First-principles data

PET-OMAD, Reuss's bound at 300 K, on a structure that the potential relaxed and DFT didn't run on alpha-BeH₂ finished: bulk elastic modulus = 21 GPa
HSEsol run on CaCu5-type LaNi₅ finished: bulk elastic modulus = 142 GPa; vs experiment: bulk modulus = 137.4 GPa (ultrasound)